Computed values

[r2SCAN+rVV10+SOC] LaPdGa2Si (#107): average volume per atom = 19 Å^3/atom
[PET-MAD-S 1.6 (machine-learned potential)] FrNa2AsO4 (#121): average volume per atom = 18 Å^3/atom
[PET-OMAD-S (machine-learned potential)] GaGeSb (#164): average volume per atom = 27 Å^3/atom
[PET-OMAD-S+D3(BJ) (machine-learned potential)] tetragonal scheelite BiVO4 (I41/a), -3% biaxial strain in the (110) plane: average volume per atom = 12 Å^3/atom [measured: unstrained BiVO4 (Pbcn): volume 13.51 Å³/atom (diffraction)]
[r2SCAN meta-GGA] Lu2Sc3AgSe8 (R3m): average volume per atom = 26 Å^3/atom
[MACE-MPA-0 (machine-learned potential)] ZnZr3N (#47): average volume per atom = 18 Å^3/atom
[HSE06 hybrid DFT] Sn2AlNbO6 (#25): average volume per atom = 13 Å^3/atom
[PET-OMat-S (machine-learned potential)] K6S2Se (I4/mmm): average volume per atom = 36 Å^3/atom
[DFT (PBEsol)] AgAu3Sn (#8): average volume per atom = 18 Å^3/atom
[SevenNet-0 (machine-learned potential)] IrAsTe (#31), -1% biaxial strain parallel to (100): average volume per atom = 21 Å^3/atom
[r2SCAN meta-GGA] HfSnGe2O8 (#65): average volume per atom = 11 Å^3/atom
[PET-OMat-S (machine-learned potential)] Li2S (#62), -1.5% biaxial strain parallel to (100): average volume per atom = 14 Å^3/atom [measured: unstrained Li2S (Fm-3m): volume 15.62 Å³/atom (diffraction)]